First-principles data

Ti4CrBi2 (I4/mcm, no. 140), (110) facet / r2SCAN meta-GGA / workfunction 4.95 eV
Nb2Ir6B (Fm-3m, no. 225), (211) facet / r2SCAN meta-GGA / workfunction 5.00 eV
Nb2O5 (niobium pentoxide) (C2/m, no. 12) / HSE06 hybrid DFT / average volume per atom 17.8 Å³ per atom; vs experiment: Nb2O5 (C2/c): volume = 11.91 Å³/atom (diffraction)
Ba2AgScO4 (P4/mmm) / r2SCAN+rVV10 / ΔEf -2.77 eV/atom
KCuO (I4/mmm, no. 139) / r2SCAN meta-GGA / D_calc 3.37 g/cc / energy relative to competing phases -60 meV/atom / cohesive energy 3.61 eV/atom; vs experiment: KCuO (KAgO type, I-4m2): density = 3.32 g/cm³ (X-ray density)
CsIOF4 (Pnma, no. 62) / HSE06 with spin-orbit coupling / Eg,dir − Eg (HSE06+SOC) 0.00 eV / decrease in the HSE06 bandgap on including SOC 0.16 eV
Fe9O10 (P-1, no. 2) / r2SCAN+U+rVV10 / magnetic moment per atom 0.00 μ_B/atom
SrPdZn (Pnma, no. 62), treated as non-magnetic / r2SCAN meta-GGA / average volume per atom 22.2 Å³ per atom